Compound; Space group; System; Method; Remark; Result; measured
InGaAsSb; P3m1, No. 156; (0001)-plane biaxial strain: -3.6%, cell clamped out of plane; LDA; -; "D(E) averaged from about 0.2 eV below to about 0.2 eV above E_F 0.159 states/eV per atom; Fermi velocity averaged over the Fermi surface 3.606 10⁵ m/s"; -
KSnSb; P63mc, No. 186; -; r2SCAN; -; lowest Γ-point phonon frequency excluding acoustic modes (imaginary reported as negative) 32.50 cm-1; -
CsCuI3; P63/mmc, No. 194; in the CsMnI3 lattice; PBE; -; "D(E) averaged from about 0.2 eV below to about 0.2 eV above E_F 1.049 states/eV per atom; maximum atom-resolved spin moment 0.222 μ_B"; -
ZnO; -; +1% strain along [11-20], no Poisson relaxation; Tersoff (force field); -; lowest Γ-point phonon frequency excluding acoustic modes (imaginary reported as negative) 126.5 cm-1; -
CdS; P3m1, No. 156; under biaxial strain of +3% in the (0001) plane; LDA; -; hole effective mass (harmonic mean over directions) 0.269 m₀; unstrained CdS (wurtzite, P63mc): hole mass 0.8 m_e
ordered W0.25Mo0.75Te2; Pmm2, No. 25; -; r2SCAN; -; calculated lowest direct band-gap energy E_dir 1.000 eV; -
Fe4GaAlB4; Cmmm; -; WC; -; net spin moment 0.47 μB/atom; -
Al3NAs2; I-4m2, No. 119; -; PBEsol; -; "mass density 3.829 g/cc; average nearest-neighbor distance ⟨d_NN⟩ 2.213 Å; cell length a 3.741 Å; c-axis lattice parameter 15.17 Å; average distance from the N site to its 4 nearest neighbors 2.030 Å"; -
ordered InSe0.5S0.5; P3m1, No. 156; 3 GPa; PBE+D3(BJ); -; lowest Γ-point phonon frequency excluding acoustic modes (imaginary reported as negative) 30.78 cm-1; -
Na6PBi; P-6m2, No. 187; (0001)-plane biaxial strain: +2.25%, cell clamped out of plane; PBEsol; -; calculated energy gap 0.00 eV; -
PtGe3Se3Te; P4/mmm; +2% uniaxial strain along [110]; r2SCAN; -; "total energy per atom referenced to zero strain 1.962 meV per atom; uniaxial stress (tension positive) 1.525 GPa"; -
CdSiN2; R3m, No. 160; -; PBE; -; "cell length a 3.160 Å; c-axis lattice parameter 17.29 Å; mass density 5.615 g/cc; average nearest-neighbor distance ⟨d_NN⟩ 1.843 Å"; -
PdFe3; Fm-3m, No. 225; -; EAM (force field); -; average volume per atom 12.3 Å^3/atom; PdFe3 (Pm-3m): volume 13.91 Å³/atom (diffraction)
CdHg4STe4; Imm2; -; MACE-MPA-0+D3(BJ) (machine-learned potential); without LO-TO splitting; top zone-centre optical mode 222 cm-1; -
ordered Mg0.375Zn0.625O; Imm2, No. 44; -; HSE06@PBE; -; calculated lowest direct band-gap energy E_dir 3.320 eV; -
LaCuGa2; Cmmm; at 9 GPa; r2SCAN; -; D(E) averaged from about 0.2 eV below to about 0.2 eV above E_F 0.657 states/eV per atom; -